First-principles data

According to OFR2, YRhTe in F-43m, No. 216 has a calculated bandgap of 0.52 eV. According to DD-RSH-CAM, MgHgSn2P4 in I-4, No. 82 (+1.6% uniaxial deformation along [001], cell otherwise fixed) has a calculated bandgap of 1.18 eV. According to HISS+SOC, HfAgPtZn in I-4m2, No. 119 has a calculated bandgap of 0.00 eV. At the DFT-PBEsol level, Sc2NbB6 in P6/mmm, No. 191 shows a calculated bandgap of 0.00 eV. According to HISS, BeMg3O4 in I-42m, No. 121 has a calculated bandgap of 6.78 eV. At the DFT-HSE06 level, Zr2Te in P-3m1 shows a calculated bandgap of 0.00 eV. According to DD-r2SCANH, CuAlO2 in C2/m has a calculated bandgap of 3.82 eV. According to DFT-HSE06, BaPdO3 in P6_3mc, No. 186 has a calculated bandgap of 3.33 eV. According to DSH, chalcopyrite BeGeN2 (biaxial ε∥ = +0.8%, (100) plane) has a calculated bandgap of 4.93 eV. As measured, unstrained BeGeN2 (Pmc21) has a band gap of 4.9 eV (powder, diffuse reflectance). According to GW (G0W0 from PBEsol), 1T-tantalum disulfide (biaxial ε∥ = -1.2%, (0001) plane) has a calculated bandgap of 0.00 eV. At the DFT-HSE06 level, SiSH2 in Cm, No. 8 shows a calculated bandgap of 2.76 eV. According to DFT-HSE06, NbRuBi in F-43m, No. 216 has a calculated bandgap of 1.12 eV. At the DFT-PBEsol level, WIr4Al5 in P4/mmm shows a calculated bandgap of 0.00 eV. At the DFT-HSE06 level, BeCdZn2Te4 in R3m, No. 160 shows a calculated bandgap of 2.03 eV. At the DFT-r2SCAN level, Ti3Pt3PbSi2 in Imm2, No. 44 shows a calculated bandgap of 1.07 eV. According to HSE12s, Ag2CuGeS4 in I-4, No. 82 (fixed Ag2CuSiS4 cell) has a calculated bandgap of 0.00 eV.